First-principles data

1. InPb4Te5 [I4/mmm], (110)-oriented surface, film 12.8 angstroms in thickness: DFT (PBE) calculated E_g 0.00 eV
2. Be3ZnS2Se2 [R3m], (11-20)-oriented surface, film 5.4 angstroms in thickness: WC calculated E_g 1.71 eV
3. ScAlN2, (110) film, about 8 Å thick ({100} on the underlying cubic axes), with Lu for the outermost Sc: HSEsol calculated E_g 1.58 eV
4. Pb4Hf2TiSnO12 [I4mm]: hybrid DFT (HSE06) calculated E_g 3.50 eV
5. cubic BaSnO3 [Pm-3m]: DFT (PBEsol) calculated E_g 0.85 eV [measured: band gap 3.1 eV (perovskite)]
6. ThTe2I2 [C2/m]: r2SCAN+rVV10 calculated E_g 1.03 eV
7. monoclinic Li2ZrO3, (010)-oriented surface, film 9.1 angstroms in thickness: DFT (PBEsol) calculated E_g 2.98 eV [measured: bulk Li2ZrO3 (C2/c): smallest direct gap 5.5 eV (powder, UV-vis diffuse reflectance)]
8. SnSi2 [P3m1]: HSE06@PBE calculated E_g 0.66 eV
9. ZnScGaO4 [Imma]: HSEsol calculated E_g 4.16 eV
10. corundum-type In2O3, (0001)-oriented surface, film 4.8 angstroms in thickness: hybrid DFT (HSE06) calculated E_g 2.62 eV [measured: bulk In2O3 (rhombohedral (corundum-type), from the matched diffraction card and hexagonal indexing, R-3c): optical gap 3.08 eV (powder, UV-visible absorption)]
11. PbCdSSe [R3m], (11-20)-oriented surface, film 6.3 angstroms in thickness: PBE0@PBE calculated E_g 3.06 eV
12. ordered Mg0.6Zn0.4O [Immm], (001)-oriented surface, film 15.0 angstroms in thickness: PBEsol+D3(BJ) calculated E_g 1.30 eV
13. SnGeSi4 [Imm2], (010)-oriented surface, 12.0 Å layer with hydrogen surface passivation: DFT (r2SCAN) calculated E_g 0.68 eV
14. Ag3In [C2/m]: optB88-vdW calculated E_g 0.00 eV
15. rutile-type ZrO2, (100)-oriented surface, film 4.9 angstroms in thickness: DFT (PBE) calculated E_g 4.25 eV [measured: bulk ZrO2 (phase not stated): band gap 5.7 eV (approximate)]
16. K2ClI [R-3m]: HSE06@PBE calculated E_g 5.01 eV
17. ZnSn2O5 [Cmcm], (001) surface, 10.4 Å film: PBEsol+U calculated E_g 0.73 eV
18. Ru3Co4 [C2/m]: DFT (r2SCAN) calculated E_g 0.00 eV
19. L11 NiCu, (11-20)-oriented surface, film 3.7 angstroms in thickness: optB88-vdW calculated E_g 0.00 eV
20. HfZrTi2O8 [I-4]: DFT (PBEsol) calculated E_g 3.16 eV
21. zincblende CdO: hybrid DFT (HSE06) calculated E_g 1.00 eV [measured: CdO (phase not stated): band gap 0.84 eV (indirect)]
22. CsPbBr2Cl [P4/mmm]: PW91 calculated E_g 1.81 eV [measured: CsPbBr2Cl (phase not stated): band gap 2.57 eV (polycrystal)]
23. AlV2Re [Fm-3m]: MS2 calculated E_g 0.00 eV
24. YOCl [P4/nmm], (101)-oriented surface, film 13.2 angstroms in thickness: DFT (PBE) calculated E_g 4.25 eV
25. BiPO4 [Cmcm], (001)-oriented surface, film 10.8 angstroms in thickness: HSE06@PBE calculated E_g 5.37 eV [measured: bulk BiPO4 (P21/c): band gap 3.92 eV (powder, diffuse reflectance)]
26. ZnNi2O4 [Fd-3m]: rSCAN (remark: doubtful: the cell's symmetry or starting geometry may have kept it from a lower structure) calculated E_g 0.00 eV
27. rock-salt ScN [Fm-3m]: DFT (r2SCAN) calculated E_g 0.33 eV [measured: band gap 0.9 eV]
28. Mo2ReS6 [Cm]: r2SCAN+rVV10 calculated E_g 0.00 eV
29. Ga4Sb2AsP [P-42m]: DFT (PBEsol) calculated E_g 0.00 eV
30. rocksalt MgS, (001)-oriented surface, film 10.4 angstroms in thickness: HSE06@PBE calculated E_g 4.01 eV
31. Hf3Si3N8 [R3]: DFT (PBEsol) calculated E_g 2.70 eV
32. MgGeN2 [R3m], (11-20)-oriented surface, film 8.0 angstroms in thickness: DFT (PBEsol) calculated E_g 0.73 eV [measured: MgGeN2 (Pna21): band gap 4.28 eV (film, optical transmittance)]